compound; symmetry; theory; volume [Å³ per atom]; experiment
W3SSe5; P3m1; r2SCAN+rVV10; 20; -
Nb4WCN4; P-6m2; PBEsol; 11; -
Mg3Au2In; P4/mmm; MACE-MPA-0 (machine-learned potential); 20; -
ScCo3B2; P6/mmm; r2SCAN+rVV10; 10; volume = 10.23 Å³/atom (diffraction)